{"formula": "AgAu", "sg": "Pmma, No. 51", "xc": "rSCAN", "density of states within about 0.2 eV of the Fermi level [states/eV per atom]": 0.273, "mean Fermi velocity [10⁵ m/s]": 11.73}
{"formula": "D022 VAl₃", "sg": "I4/mmm, No. 139", "xc": "MVS", "density of states within about 0.2 eV of the Fermi level [states/eV per atom]": 0.232, "mean Fermi velocity [10⁵ m/s]": 2.239}
{"formula": "Mn₃Pt₂Fe₃", "sg": "R3̄m, No. 166", "xc": "r2SCAN meta-GGA", "remark": "not the ground state", "net magnetic moment [μB/atom]": 2.59}
{"formula": "LuAg₅", "sg": "C2/m, No. 12", "xc": "HSE06 hybrid DFT", "volume [Å³/atom]": 19.2}
{"formula": "Ga2PAs", "sg": "Cm", "case": "+3% biaxial strain in the (010) plane, other dimensions held", "observed": "GaP0.5As0.5 (alloy, F-43m): smallest direct gap 2.04 eV (polycrystal, 1e+17 carriers per cm³, 300 K, electroreflectance)", "xc": "r2SCAN meta-GGA", "computed smallest direct gap [eV]": 0.959}
{"formula": "chalcopyrite AgAlSe₂", "sg": "I4̄2d, No. 122", "observed": "volume 23.83 Å³/atom (diffraction)", "xc": "mBEEF", "volume [Å³/atom]": 24.8}
{"formula": "Ge2BiSc3Te8", "sg": "Pm", "xc": "DFT-LDA", "computed band gap [eV]": 0.00}
{"formula": "TiNb₃CN₃", "sg": "P3m1, No. 156", "xc": "r2SCAN+rVV10", "density of states within about 0.2 eV of the Fermi level [states/eV per atom]": 0.421}
{"formula": "KAlSeTe", "sg": "P2₁, No. 4", "xc": "r2SCAN meta-GGA", "formation energy [eV/atom]": -1.11}
{"formula": "Lu₃TlC", "sg": "Pm3̄m, No. 221", "xc": "rSCAN", "remark": "doubtful: it includes the strain energy of another functional's geometry", "formation energy [eV/atom]": -0.68}
{"formula": "LaLuBi2", "sg": "P4/mmm", "xc": "DFT (PBEsol)", "elastic constant C33 [GPa]": 141.4, "elastic constant C44 [GPa]": 18.14, "Poisson's ratio (Hill average)": 0.267, "longitudinal speed of sound in a polycrystal [km/s]": 3.208, "transverse speed of sound in a polycrystal [km/s]": 1.810, "elastic Debye temperature [K]": 188.3}
{"formula": "MnNi₂Al₄", "sg": "R3̄m, No. 166", "xc": "DFT-LDA", "net magnetic moment [μB/atom]": 0.23}